{"compound": "MgZnO2", "space_group": "R-3m", "method": "PBE0@PBE", "computed smallest valence-to-conduction band gap at the same k-point [eV]": 5.251, "expt.": "MgZnO2 (alloy, P63mc): band gap 4.5 eV (film)"}
{"compound": "Sr₂N", "space_group": "R-3m, rhombohedral", "system": "(11-20) surface plane, 5.8 Å film", "method": "GGA-PBE", "work function Φ [eV]": 2.31}
{"compound": "Ge₂SiC", "space_group": "P3m1, trigonal", "system": "(11-20) surface plane, 8.8 Å film", "method": "r²SCAN", "surface energy γ [J m-2]": 0.73}
{"compound": "LiVO₂", "space_group": "R-3m, rhombohedral", "method": "AM05", "formation energy [eV per atom]": -2.30}
{"compound": "BiI3-type VBr₃", "method": "DFT-LDA", "computed bandgap energy [eV]": 0.00}
{"compound": "NbWTeS₃", "system": "2D sheet", "method": "DFT-LDA", "formation energy [eV per atom]": -0.85}
{"compound": "ScIn₃O₆", "space_group": "R3, rhombohedral", "system": "indium-site gallium (site 1 of 3), 1 in 9", "method": "GGA-PBE", "substitution energy [eV]": -0.39}
{"compound": "Rb₂ZnNiCl₆", "space_group": "P-3m1, trigonal", "method": "optB88-vdW", "Hill shear modulus [GPa]": 7.76, "VRH-averaged elastic modulus E [GPa]": 20.97, "largest local spin magnetic moment μ_spin [Bohr magnetons]": 1.432, "enthalpy of mixing ΔH_mix from the P63/mmc end members RbNiCl₃ and RbZnCl₃ [meV per atom]": 1.135, "Voigt-Reuss-Hill Poisson ratio ν_VRH": 0.351}
{"compound": "Hf₂Sn₂S₇Se", "space_group": "Cm, monoclinic", "system": "neutral antisite tin on the hafnium sublattice, 24-atom cell", "method": "HSE", "computed maximum gap around the Fermi energy [eV]": 1.170, "computed energy of the lowest unoccupied state relative to the highest occupied state [eV]": 1.170}
{"compound": "pyrochlore La₂Ti₂O₇", "system": "titanium-site niobium, 1 in 8", "method": "GGA-PBEsol", "remark": "doubtful: the moment doesn't fit the electron count, so bands are partly filled on this k-mesh", "total spin magnetic moment of the cell [Bohr magnetons]": 0.778, "largest local spin magnetic moment μ_spin [Bohr magnetons]": 0.143}
{"compound": "CdMnBr₄", "system": "2D sheet", "method": "WC", "remark": "doubtful", "reciprocal of the direction-averaged inverse hole effective mass [m_0]": 0.950}
{"compound": "Mg₃TeSe₂", "space_group": "Cmc2₁, orthorhombic", "method": "GGA-PBEsol", "static k value": 7.7}
{"compound": "HfZr2SnO8", "space_group": "P-42m", "method": "vdW-DF", "remark": "doubtful", "reciprocal of the direction-averaged inverse hole effective mass [m_0]": 1.971}
{"compound": "MoRu₂Co", "space_group": "P4/mmm, tetragonal", "method": "SCAN", "DOS near E_F (about ±0.4 eV) [states/eV per atom]": 0.791}
{"compound": "MnBi2Se2Te2", "space_group": "P1", "system": "I substituting for Se (next to 3 Bi), 1 in 8", "method": "r2SCAN+rVV10", "remark": "doubtful: it includes the strain energy of another functional's geometry", "substitution energy [eV]": 0.69}
{"compound": "B20 MnSi", "space_group": "P213", "method": "r²SCAN", "magnetic moment [μ_B/atom]": 0.95, "expt.": "saturation moment per atom 0.2 μB (B20, spontaneous moment per Mn; helimagnetic in zero field)"}
{"compound": "SnGe2Si9", "space_group": "Cm", "method": "GFN1-xTB (tight binding)", "average volume per atom [A^3/atom]": 23.0}
{"compound": "Bi4Sb2STe8", "space_group": "P-1", "system": "Mg substituting for Bi (next to 2 S and 4 Te), 1 in 8", "method": "rVV10", "computed maximum gap around the Fermi energy [eV]": 0.343, "computed energy of the lowest unoccupied state relative to the highest occupied state [eV]": 0.000}
{"compound": "AgAsO3", "space_group": "R-3c", "method": "r²SCAN", "average volume per atom [A^3/atom]": 15.0, "expt.": "AgAsO3 (Pca21): volume 13.57 Å³/atom (diffraction)"}
{"compound": "MnNiSeTe", "space_group": "P3m1, trigonal", "system": "(11-20) surface plane, 3.9 Å film", "method": "r²SCAN", "remark": "doubtful", "magnetic moment [μ_B/atom]": 0.75}
{"compound": "MgNiO₂", "space_group": "R-3m, rhombohedral", "system": "neutral oxygen self-interstitial, 28-atom cell", "method": "GGA-PBEsol", "computed maximum gap around the Fermi energy [eV]": 0.622, "computed energy of the lowest unoccupied state relative to the highest occupied state [eV]": 0.622}
{"compound": "VMo₂ReS₈", "system": "2D sheet", "method": "rev-vdW-DF2", "formation energy [eV per atom]": -0.94}
{"compound": "Hf3TiN4", "space_group": "Pm-3m", "method": "SCAN", "DOS near E_F (about ±0.4 eV) [states/eV per atom]": 0.350}
{"compound": "CaGa₂P₂", "space_group": "P6₃/mmc, hexagonal", "system": "(11-20) surface plane, 5.8 Å film", "method": "PET-MAD-S 1.6+D3(BJ) (machine-learned potential)", "surface energy γ [J m-2]": 1.17}
{"compound": "K₄Mg₃NiF₁₂", "space_group": "Im-3m, cubic", "method": "r2SCAN0", "magnetic moment [μ_B/atom]": 0.10}
{"compound": "Sb₂Te₃", "space_group": "R-3m, rhombohedral", "system": "2D sheet, 2 layers", "method": "PBEsol+D3(BJ)", "computed smallest valence-to-conduction band gap at the same k-point [eV]": 0.403}
{"compound": "SnGeSe₂", "space_group": "Pmn2₁, orthorhombic", "system": "selenium-site chlorine (next to 3 Ge), 1 in 16", "method": "DFT-LDA", "remark": "doubtful", "substitution energy [eV]": -0.20}
{"compound": "WTi3O8", "space_group": "Cmmm", "system": "V substituting for Ti (site 1 of 2), 1 in 6", "method": "r²SCAN", "remark": "doubtful: it includes the strain energy of another functional's geometry", "substitution energy [eV]": 1.33}
{"compound": "Ta₂AgCu₃", "space_group": "P3m1, trigonal", "system": "neutral antisite copper on the silver sublattice, 24-atom cell, from the pure elements", "method": "r²SCAN", "formation energy E_f [eV]": -0.06}
{"compound": "Cd2ZnCl6", "space_group": "C2/m", "system": "sheet, 2 layers", "method": "PBEsol+D3(BJ)", "conduction band minimum below the vacuum level [eV]": 4.16}
{"compound": "VNbO₄", "space_group": "I4₁md, tetragonal", "system": "(110) surface plane, 4.7 Å film", "method": "r2SCAN+rVV10", "magnetic moment [μ_B/atom]": 0.33}
{"compound": "Mo₃S₄SeTe", "space_group": "Cm, monoclinic", "system": "2D sheet, 1 layer", "method": "r2SCAN+rVV10", "remark": "doubtful", "ionization potential (IP) [eV]": 5.52}